DFT results

Task: estimate the GGA-PBE result for RuNi$_3$Ge$_2$Si$_2$ in Pm (-3% biaxial strain in (001), no Poisson relaxation).
Answer: computed band gap 0.0 eV

Task: estimate the optB88-vdW result for Sr$_2$PdAu$_3$Ge$_4$ in I2$_1$2$_1$2$_1$.
Answer: computed band gap 0.0 eV

Task: estimate the GGA-PBEsol result for GeSi$_3$O$_8$ in C2 (+2% biaxial strain in (001), no Poisson relaxation).
Answer: computed band gap 4.7 eV

In experiments on CoBr2 (P-3m1), the band gap is 3.0 eV (film, 1 layer, scanning tunnelling spectroscopy).
Q: What does HSE06 hybrid DFT give for CoBr$_2$ in P$\bar{3}$m1?
A: The computed band gap is 3.5 eV.

Q: What does GGA-PBE give for a free-standing 2D crystal of Ti$_2$Se$_3$S?
A: The computed band gap is 0.0 eV.

Task: estimate the GGA-PBE result for a sheet of Sb2SeTe2 (+1.2% biaxial strain in its plane).
Answer: computed band gap 0.5 eV

Task: estimate the PBEsol0 result for In$_2$Te$_5$ in I4/m (+2.25% strain along the [001] axis, no transverse cell relaxation).
Answer: computed band gap 1.8 eV

Measurements on unstrained ZnO (P63mc) find a band gap of 3.2 eV (300 K).
Q: What does GW (G₀W₀@PBE) give for wurtzite ZnO in P63mc (+3% biaxial strain in the (0001) plane, other dimensions held)?
A: The computed band gap is 1.9 eV.

Q: What does HSE06@PBE give for Cd$_3$ZnTe$_4$ in P$\bar{4}$3m?
A: The computed band gap is 1.4 eV.

Q: What does r2SCAN+rVV10 give for WBiI in P-6m2?
A: The computed band gap is 0.0 eV.

Task: estimate the RPBE result for Hf$_2$Mo$_5$N$_7$ in C2/m.
Answer: computed band gap 0.0 eV

Q: What does GGA-PBE give for perovskite-type RbNbO$_3$ in Amm2?
A: The computed band gap is 2.9 eV.